DFT results

When YGaO3 in C2/m is calculated with GGA-PBE, the density is 5.296 g/cm³, the mean distance to the nearest neighbour is 2.024 Å, the lattice constant a is 11.48 Å, the lattice constant b is 3.303 Å, the lattice constant c is 7.072 Å and the β of the conventional cell is 104.9 °.
We ran r²SCAN on SiO2 in P6222 (at 4 GPa) and found that its density is 2.499 g/cm³, its mean distance to the nearest neighbour is 1.599 Å and its shortest distance from Si to another atom is 1.599 Å. When SiO2 (β-quartz, P6222) at ambient pressure is measured, the density is 2.53 g/cm³.
When ordered WSe0.5Te1.5 in No. 156 is calculated with rev-vdW-DF2, the density is 9.502 g/cm³, the mean distance to the nearest neighbour is 2.677 Å, the lattice constant a is 3.475 Å, the lattice constant c is 13.86 Å and the mean distance from the W site to its 6 nearest neighbours is 2.691 Å.
When BiAsO4 in I-4 is calculated with GGA-PBEsol, the density is 4.066 g/cm³, the mean distance to the nearest neighbour is 1.798 Å, the lattice constant a is 5.855 Å, the lattice constant c is 8.287 Å and the mean distance from the Bi site to its 4 nearest neighbours is 2.217 Å. In the lab, BiAsO4 (phase not stated) shows a density of 7.14 g/cm³.
We ran GGA-PBE on RuCuHg2 in P4/mmm and found that its density is 13.86 g/cm³, its mean distance to the nearest neighbour is 2.805 Å, its lattice constant a is 3.047 Å, its lattice constant c is 7.300 Å and its mean distance from the Ru site to its 14 nearest neighbours is 3.027 Å.
When NbCs3O8 in No. 121 is calculated with GGA-PBE, the density is 4.266 g/cm³, the mean distance to the nearest neighbour is 1.932 Å, the lattice constant a is 7.516 Å, the lattice constant c is 8.538 Å and the mean distance from the Cs site to its first shell of neighbours is 3.098 Å. Experimentally, NbCs3O8 (I-42m) has a = 7.395 Å (powder X-ray diffraction).
We ran r²SCAN on ordered PbCdSe0.5Te1.5 in No. 47 and found that its density is 7.573 g/cm³, its mean distance to the nearest neighbour is 3.061 Å, its lattice constant a is 4.373 Å, its lattice constant b is 6.296 Å, its lattice constant c is 8.770 Å and its mean distance from the Cd site to its 6 nearest neighbours is 3.114 Å.
When YTaO4 in P-4m2 is calculated with GGA-PBE, the density is 7.940 g/cm³, the lattice constant a is 3.584 Å and the lattice constant c is 5.434 Å. Measurements on YTaO4 (phase not stated) find a density of 7.5 g/cm³ (Nb-activated phosphor).
When Mn in No. 229 is calculated with GGA-PBE (remark: not the ground state), the density is 8.361 g/cm³, the mean distance to the nearest neighbour is 2.420 Å, the lattice constant a is 2.795 Å and the mean distance from the Mn site to its 8 nearest neighbours is 2.420 Å. Experimentally, Mn (I-43m) has a density of 7.3 g/cm³ (near STP).
We ran GGA-PBEsol on GeO2 in No. 15 and found that its density is 3.687 g/cm³, its mean distance to the nearest neighbour is 1.737 Å, its lattice constant a is 9.183 Å, its lattice constant b is 4.965 Å, its lattice constant c is 9.051 Å and its β of the conventional cell is 114.0 °. Measurements on GeO2 (amorphous) find a density of 3600 kg/m³.
When ordered PbS0.5Se0.5 in No. 59 (P = 1.5 GPa) is calculated with rVV10, the density is 7.751 g/cm³, the mean distance to the nearest neighbour is 2.991 Å and the mean distance from the Pb site to its 3 nearest neighbours is 3.022 Å.
When NbVC2 in P4/mmm is calculated with GGA-PBEsol, the density is 6.962 g/cm³, the mean distance to the nearest neighbour is 2.148 Å, the lattice constant a is 3.053 Å, the lattice constant c is 4.296 Å and the mean distance from the Nb site to its 6 nearest neighbours is 2.155 Å.
When CdHg6Li in No. 123 is calculated with GGA-PBEsol, the density is 12.79 g/cm³, the mean distance to the nearest neighbour is 3.081 Å, the lattice constant a is 4.407 Å, the lattice constant c is 8.843 Å and the mean distance from the Hg site to its 12 nearest neighbours is 3.120 Å.
When CdNiS2 in Fd-3m is calculated with DFT-LDA, the density is 6.350 g/cm³, the mean distance to the nearest neighbour is 2.418 Å, the lattice constant a is 9.947 Å and the mean distance from the Cd site to its 6 nearest neighbours is 2.655 Å.
We ran GGA-PBE on ordered PbSe0.25S0.75 in No. 221 (+2.4% (001) biaxial strain) and found that its density is 7.164 g/cm³, its mean distance to the nearest neighbour is 3.017 Å, its shortest distance from Se to its first shell of neighbours is 3.017 Å, its longest distance from Se to its first shell of neighbours is 3.105 Å and its strain normal to the (001) plane is -0.516 %.
When AgNiMnGe in No. 216 is calculated with GGA-PBEsol, the density is 8.814 g/cm³, the mean distance to the nearest neighbour is 2.621 Å, the lattice constant a is 6.052 Å and the mean distance from the Ni site to its 8 nearest neighbours is 2.621 Å.
When SrPbSb4O12 in No. 162 is calculated with GGA-PBEsol, the density is 6.186 g/cm³, the mean distance to the nearest neighbour is 2.060 Å, the lattice constant a is 5.301 Å, the lattice constant c is 10.74 Å and the mean distance from the Sr site to its 6 nearest neighbours is 2.542 Å.
When Ti2Co21B6 in Fm-3m is calculated with GGA-PBE, the density is 8.089 g/cm³, the mean distance to the nearest neighbour is 2.118 Å, the lattice constant a is 10.47 Å and the mean distance from the Ti site to its 4 nearest neighbours is 2.402 Å. In experiments on Ti2Co21B6 (Fm-3m), a = 10.537 Å (298 K).
When WHfN2 in No. 174 is calculated with r²SCAN, the density is 14.08 g/cm³, the mean distance to the nearest neighbour is 2.091 Å, the lattice constant a is 5.231 Å, the lattice constant c is 5.827 Å and the mean distance from the Hf site to its first shell of neighbours is 2.185 Å.
We ran PBE+D3(BJ) on P5Br2 in No. 166 and found that its density is 3.927 g/cm³, its mean distance to the nearest neighbour is 2.479 Å, its lattice constant a is 3.370 Å, its lattice constant c is 40.59 Å and its mean distance from the Br site to its 3 nearest neighbours is 2.749 Å.
We ran DFT-LDA on V6AsN2 in No. 149 and found that its density is 6.413 g/cm³, its mean distance to the nearest neighbour is 2.013 Å, its lattice constant a is 5.219 Å, its lattice constant c is 4.484 Å and its mean distance from the As site to its 6 nearest neighbours is 2.314 Å.
We ran GGA-PBEsol on K3Ca2Cl7 in I4/mmm and found that its density is 2.020 g/cm³, its mean distance to the nearest neighbour is 2.792 Å, its lattice constant a is 5.296 Å, its lattice constant c is 26.13 Å and its mean distance from the K site to its first shell of neighbours is 3.607 Å.
When ordered NiGe0.25Si0.75 in No. 4 is calculated with GGA-PBE, the density is 6.790 g/cm³, the mean distance to the nearest neighbour is 2.384 Å, the lattice constant a is 6.447 Å, the lattice constant b is 4.559 Å, the lattice constant c is 6.517 Å and the β of the conventional cell is 90.38 °.
We ran GGA-PBEsol on CoAuO2 in No. 166 and found that its density is 11.10 g/cm³, its mean distance to the nearest neighbour is 1.950 Å, its lattice constant a is 2.862 Å, its lattice constant c is 18.22 Å and its mean distance from the Co site to its 6 nearest neighbours is 1.902 Å.